DFT results

Formula	Space group	Case	Theory	Remark	Result	measured
3R-MoSe2	R3m	-	r2SCAN+rVV10	doubtful: it includes the strain energy of another functional's geometry	formation enthalpy -0.7 eV per atom	MoSe2 (P63/mmc): formation enthalpy = -234.2 kJ/mol (powder, 298.15 K, fluorine-combustion calorimetry)
WMoSSe3	#31	two-dimensional crystal, thickness of 4 layers	r2SCAN+D3(BJ)	-	calculated direct gap Eg,dir 0.755 eV	-